{"compound": "Bi3TiAl2O9", "space_group": "P4/mmm", "method": "DFT-LDA", "volume per atom [Å3/atom]": 10.9}
{"compound": "Th5Sb3", "space_group": "P63/mcm", "system": "at 4 GPa", "method": "PET-MAD-S 1.6 (machine-learned potential)", "volume per atom [Å3/atom]": 28.6}
{"compound": "Nb3AlC2", "space_group": "P63/mmc", "system": "-2% biaxial strain in the (0001) plane", "method": "r2SCAN meta-GGA", "volume per atom [Å3/atom]": 13.1}
{"compound": "tetragonal Ba1 O6 Pb1 Ti2", "space_group": "#123", "method": "SevenNet-l3i5 (machine-learned potential)", "volume per atom [Å3/atom]": 12.8}
{"compound": "cubic Bi1 Cl6 K2 Rb1", "space_group": "#225", "method": "DFT (PBEsol)", "volume per atom [Å3/atom]": 37.1}
{"compound": "Mg3ZnS4", "space_group": "Cm", "method": "SevenNet-l3i5 (machine-learned potential)", "volume per atom [Å3/atom]": 22.4}
{"compound": "hexagonal HfN (hafnium(III) nitride)", "space_group": "#186", "method": "DFT (PBE)", "volume per atom [Å3/atom]": 14.7, "experiment": "HfN (Fm-3m): volume = 11.53 Å³/atom (diffraction)"}
{"compound": "tetragonal Al5 Co1 Ni4", "space_group": "#123", "method": "DFT (PBEsol)", "volume per atom [Å3/atom]": 11.6}
{"compound": "monoclinic HfZrO4 (hafnium zirconate)", "space_group": "#14", "method": "DFT-LDA", "volume per atom [Å3/atom]": 12.3}
{"compound": "calcite-type SrCO3", "space_group": "R-3c", "system": "-1.5% uniaxial strain along [1-100]", "method": "r2SCAN meta-GGA", "volume per atom [Å3/atom]": 14.4, "experiment": "unstrained SrCO3 (Pnma): volume = 12.95 Å³/atom (diffraction)"}
{"compound": "orthorhombic N2 O1 Ti2", "space_group": "#36", "method": "DFT (PBE)", "volume per atom [Å3/atom]": 16.7}
{"compound": "Cd4Cr6O13", "space_group": "I-43m", "method": "PBE+U", "volume per atom [Å3/atom]": 16.4}
{"compound": "cubic In1 Mn1 Y4", "space_group": "#216", "method": "DFT (PBE)", "volume per atom [Å3/atom]": 26.9}
{"compound": "Pb2FeBiO6", "space_group": "Fm-3m", "system": "at 2.5 GPa", "method": "MACE-MPA-0 (machine-learned potential)", "remark": "not the ground state", "volume per atom [Å3/atom]": 13.9}
{"compound": "rhombohedral Cd1 Hg1 S2", "space_group": "#160", "method": "MACE-MPA-0 (machine-learned potential)", "volume per atom [Å3/atom]": 26.7}
{"compound": "Sr2AlBiO6", "space_group": "Fm-3m", "system": "at 3 GPa", "method": "DFT (PBEsol)", "volume per atom [Å3/atom]": 12.3}